1. trigonal AgF₂K (P3̄m1): DFT (PBEsol) (remark: without LO-TO splitting) ω_max(Γ) 286 1/cm
2. chalcopyrite ZnGeAs2 (I-42d), +4.5% biaxial strain in the (001) plane, other dimensions held: DFT (r2SCAN) strain energy per atom 40.43 meV/atom, mean in-plane normal stress in the tension-positive convention 5.721 GPa
3. orthorhombic F₂HP (P2₁2₁2₁), -2.25% biaxial strain in the (001) plane: r2SCAN+D3(BJ) longest F–X distance (X = first-shell neighbor) 1.614 Å, out-of-plane strain ε⊥ for the (001) orientation 0.708 %
4. EuZn5Ga (P63/mmc): PBE+U formation energy from the elements -0.20 eV atom⁻¹
5. SiO2 (Pna21), -2.25% uniaxial strain along [001], other dimensions held: DFT (PBE) strain energy per atom 1.753 meV/atom, uniaxial stress σ (positive in tension) -1.535 GPa
6. monoclinic O₅TiW (Cc), +2.4% biaxial strain in the (100) plane: hybrid DFT (HSE06) calculated energy band gap 3.48 eV
7. GeSiN2O (Cm), +1% uniaxial strain along [100]: DFT (PBEsol) CBM effective mass 0.45 m_e
8. scheelite-type samarium orthoarsenate, -1.2% uniaxial strain along [100]: MACE-MPA-0 (machine-learned potential) strain energy per atom 0.856 meV/atom, uniaxial stress σ (positive in tension) -1.767 GPa
9. HgZnS2 (P3m1), +2.25% shear strain between [1-100] and [11-20]: PBE+D4 calculated energy band gap 0.27 eV
10. zinc-blende gallium monoarsenide (F4̄3m), +1% biaxial strain in the (110) plane: Tersoff (force field) cell volume per atom 22.9 Å3/atom [experimental value: unstrained GaAs (F-43m): volume 22.59 Å³/atom (diffraction)]
11. rhombohedral ordered AlP₀.₅As₀.₅ (R3m): DFT (PBEsol) calculated direct band gap 2.093 eV
12. trigonal Cu₂Li (P3̄m1): DFT (PBE) (remark: without LO-TO splitting) ω_max(Γ) 392 1/cm
13. monoclinic AuIn₂Sn₂ (C2/c), +2.4% uniaxial strain along [001]: DFT (PBE) cell volume per atom 26.2 Å3/atom
14. wurtzite AlN (P63mc), +0.8% biaxial strain in the (10-10) plane: PBE+D3(BJ) static dielectric constant 8.6 [experimental value: unstrained AlN (P63mc): static permittivity 8.9 (at 1 GHz)]
15. rhombohedral CuGaInO₄ (R3m), -1.5% uniaxial strain along [11-20]: DFT (PBEsol) mean density of states in a window of roughly ±0.2 eV centred on EF 0.348 states/eV per atom, spin polarisation near the Fermi level -82.35 %, maximum site-projected spin moment 0.592 μ_B
16. monoclinic ZnSiO₃ (zinc metasilicate) (C2/m): MACE-MPA-0+D3(BJ) (machine-learned potential) (remark: without LO-TO splitting) ω_max(Γ) 966 1/cm
17. cubic calcium difluoride, -1% biaxial strain in the (111) plane: DFT-LDA (remark: without LO-TO splitting) ω_max(Γ) 346 1/cm [experimental value: unstrained CaF2 (fluorite, Fm-3m): highest zone-centre phonon 323 cm⁻¹ (single crystal, 300 K, Raman spectroscopy)]
18. tetragonal ordered Hf₀.₅Zr₀.₅O₂ (P4̄m2), +1% biaxial strain in the (110) plane, other dimensions held: DFT (PBE) calculated direct band gap 4.276 eV
19. rock-salt baria (Fm3̄m): DFT (r2SCAN) (remark: without LO-TO splitting) ω_max(Γ) 119 1/cm [experimental value: highest zone-centre phonon 146 cm⁻¹ (infrared TO mode)]
20. half-Heusler HfNiSi: PET-OMat-S (machine-learned potential) lowest optical phonon frequency at Γ (imaginary shown as negative) 241.4 1/cm
21. monoclinic I₆PbSrTl₂ (C2/m), -3% biaxial strain in the (001) plane: DFT (PBEsol) (remark: doubtful) hole eff. mass (directional harmonic avg.) 0.499 m_e
22. trigonal CNbTa (P3m1): PET-OMat-S (machine-learned potential) (remark: without LO-TO splitting) ω_max(Γ) 627 1/cm
23. monoclinic SeTeW (Pm), -1% biaxial strain in the (001) plane: PBE+D3(BJ) longest Te–X distance (X = first-shell neighbor) 2.813 Å, out-of-plane strain ε⊥ for the (001) orientation 1.024 %
24. hexagonal Mg₂SbTe₂ (P6₃/mmc): r2SCAN+D3(BJ) cell volume per atom 27.9 Å3/atom
25. rhombohedral B₃C₃Ca (R3m): DFT (PBE) calculated energy band gap 0.00 eV
26. cubic TiO₂ (titanium(IV) oxide) (Fd3̄m): DFT (r2SCAN) cell volume per atom 24.4 Å3/atom [experimental value: TiO2 (P42/mnm): volume 10.40 Å³/atom (diffraction)]
27. trigonal ordered TiPtS₀.₅Se₃.₅ (P3m1), +1.8% shear strain between [1-100] and [11-20]: PBE+D3(BJ) mean density of states in a window of roughly ±0.4 eV centred on EF 0.329 states/eV per atom, strain energy per atom 0.957 meV/atom, stress in shear 0.831 GPa
28. monoclinic HfMoS₅ (Pm): PET-OMAD-S (machine-learned potential) cell volume per atom 22.4 Å3/atom
29. trigonal N₆NbTi₅ (P3̄m1), +1.5% uniaxial strain along [1-100]: rev-vdW-DF2 mean density of states in a window of roughly ±0.4 eV centred on EF 0.447 states/eV per atom
30. tetragonal ordered SnS₀.₈Te₀.₂ (I4/m): DFT-LDA cell volume per atom 24.7 Å3/atom
31. zinc-blende niobium(III) nitride: DFT-LDA mean density of states in a window of roughly ±0.2 eV centred on EF 0.657 states/eV per atom, average electron speed at the Fermi level 3.960 10⁵ m/s
32. Cd2TiGeO6 (R3): DFT (PBE) CBM effective mass 0.35 m_e